Computed values

Sr3Fe2O5Br2 in I4/mmm, +1% biaxial strain in the (001) plane
functional: optB88-vdW
remark: not the ground state
total magnetic moment per atom: 0.65 μB per atom

Bi2ZnSr2 in Ibam, -1.2% [001] uniaxial strain
functional: SevenNet-l3i5 (machine-learned potential)
strain energy: 0.500 meV per atom
applied uniaxial stress (σ > 0 for tension): -0.394 GPa

gallium antimonide, -1% equibiaxial strain in (001)
functional: RPBE+D3
strain energy: 1.477 meV per atom
mean in-plane stress (negative in compression): -0.807 GPa

MoWS4 in Pmn21
functional: r2SCAN
remark: doubtful: it includes the strain energy of another functional's geometry
formation energy from the elements: -0.75 eV/atom

SiGe in Pmna, -3% equibiaxial strain in (001)
functional: LDA
remark: without LO-TO splitting
top zone-centre optical mode: 509 cm-1
experiment: Si0.5Ge0.5 (diamond-type random alloy, Fd-3m): highest zone-centre phonon 490 cm⁻¹ (film, 300 K, Raman scattering)

GeSiN2O in Cc, +1% [010] uniaxial strain
functional: PBEsol
static k value: 6.8

monoclinic hafnium oxide, -3% equibiaxial strain in (010)
functional: PBE
remark: doubtful
strain energy: 17.84 meV per atom

cubic SrF2 in Fm-3m
functional: rSCAN
atomic volume: 16.1 A^3/atom
experiment: volume 15.54 Å³/atom (diffraction)

SnHfSi2O8 in I-4m2, +3% equibiaxial strain in (110)
functional: MACE-MPA-0 (machine-learned potential)
strain energy: 18.50 meV per atom
mean in-plane stress (negative in compression): 8.841 GPa

KCsBr2 in P-3m1, +1.5% equibiaxial strain in (0001)
functional: HSE06+D3(BJ)
calculated energy gap: 5.54 eV

AlAuSb4O12 in P2/m
functional: r2SCAN
remark: doubtful
density of states N(E) averaged over approximately E_F ± 0.4 eV: 0.089 states/eV per atom

Sc2Ge2Te5 in P-3m1
functional: GW (G₀W₀@PBEsol)
calculated minimum direct band gap: 1.001 eV